Calculated properties

According to PBEsol, Eu2PtCuAl4 in Pm has a calculated band gap of 0.00 eV.
At the r2SCAN+SOC level, the (110) AuSnBi surface in F$\bar{4}$3m (4.8 Å slab) shows a calculated band gap of 0.00 eV.
According to LDA, Pt$_{2}$ZnSi$_{2}$ in C2/m has a calculated band gap of 0.00 eV.
According to r2SCAN+SOC, BaCu$_{2}$Si in Pmmn has a calculated band gap of 0.00 eV.
According to PBEsol, Zr$_{2}$Mo$_{3}$Ge$_{4}$ in P2$_{1}$/c has a calculated band gap of 0.00 eV.
According to PBEsol, the (110) Ti$_{6}$C$_{5}$ surface in C2/m (4.4 Å slab) has a calculated band gap of 0.00 eV.
At the HSE06 level, Mg$_{4}$Cd$_{2}$Y$_{3}$Ag$_{3}$ in Imm2 shows a calculated band gap of 0.00 eV.
At the HSEsol level, the (100) In$_{2}$GaAs$_{2}$Sb surface in I$\bar{4}$m2 (6.4 Å slab) shows a calculated band gap of 0.52 eV.
According to TASK, the (110) surface of BaCd in Pm-3m (11.7 Å film) has a calculated band gap of 0.00 eV.
According to HSE06, Na$_{3}$Bi in P$\bar{3}$c1 has a calculated band gap of 0.19 eV. As measured, Na3Bi (P63/mmc) has a band gap of 0.36 eV (film, 1 layer, 5 K, scanning tunnelling spectroscopy).
According to HSE06, the (010) Cd$_{2}$Zn$_{3}$Se$_{2}$Te$_{3}$ surface in Cm (8.6 Å slab) has a calculated band gap of 2.42 eV.
At the LDA level, the (110) Y$_{3}$Au$_{2}$Ge$_{4}$ surface in C2/m (8.0 Å slab) shows a calculated band gap of 0.00 eV.